Rh2CaB2 (I4/mmm, No. 139) by r²SCAN -> volume 14.6 Å³ per atom [experiment: Rh2CaB2 (Fddd): volume = 14.29 Å³/atom (diffraction)]
BaPb3Br4F4 (P4mm) by r²SCAN -> energy of formation -2.24 eV per atom
PtNa2Br5 (Cmcm, No. 63) by r²SCAN+rVV10 -> mean Bader basin volume (Na) 9.6 Å³, mean Bader basin volume (Pt) 17.9 Å³, mean Bader basin volume (Br) 37.4 Å³
Ag2CaGeS4 (I-42m, No. 121) by HSE -> theoretical least direct gap 1.64 eV, theoretical band gap with spin-orbit coupling 1.03 eV
Cu2Ta4N (Fd-3m, No. 227) by r²SCAN -> nearest neighbours (Ta–N) 2.18 Å, nearest neighbours (Ta–Cu) 2.52 Å
MoTl2NaCl6 (R-3m, No. 166) by r²SCAN+U+rVV10 -> largest spin moment within a sphere 2.14 μB
Cu4Ge (I4/m) by r²SCAN -> nearest neighbours (Cu–Ge) 2.52 Å
Ba3Mg3Zn8 (Immm) by r²SCAN -> colour CIELAB (L*) 86, colour CIELAB (a*) -1, colour CIELAB (b*) 8, colour CIELAB (C*) 8
Rb3KZn2Sn2 (Pm) by r²SCAN -> mean electron mass 0.87 electron masses
InNpBr4 (C2/c) by r²SCAN+rVV10 -> energy above hull 76 meV/atom, cohesive energy 3.72 eV/atom, density 5.18 g/cm³, formation energy with spin-orbit coupling -1.432 eV/atom
Ir3Hf2Ca (P4/mmm, No. 123) by r²SCAN -> reflectance (450 nm) 35 %, reflectance (550 nm) 47 %, reflectance (633 nm) 57 %, reflectance (650 nm) 59 %
C10H7F2N3O (P-1, No. 2) by r²SCAN+rVV10 shifted to the HSE06 gap -> onset of direct absorption at 1 per μm 4.37 eV, theoretical onset above band gap 0.14 eV, onset of direct absorption at 10 per μm 4.45 eV, direct absorption at 589 nm 0.00 per μm, efficiency of an ideal solar cell 0.5 μm thick by direct absorption 0.0 %
Zn7Pt3 (C2/m, No. 12) by r²SCAN -> width of hyperbolic range 0.00 eV, mean interband ε2 from 800 to 2500 nm 35
PdPbP2O7 (Pnma, No. 62) by r²SCAN -> electrons per atom (filled shells, Pb 6s) 1.9, band centre from the valence band top (filled shells, Pb 6s) -6.61 eV, electrons per atom (filled shells, Pb 6p) 0.7, band centre from the valence band top (filled shells, Pb 6p) -5.78 eV, electrons per atom (filled shells, Pd 4d) 8.6, band centre from the valence band top (filled shells, Pd 4d) -2.71 eV
SiSe2 (Cmc21) by r²SCAN+rVV10 -> mean Bader charge (Si) 2.17 e, mean Bader charge (Se) -1.08 e
ScZr2Rh3 (P4/mmm) by r²SCAN -> volume 17.3 Å³ per atom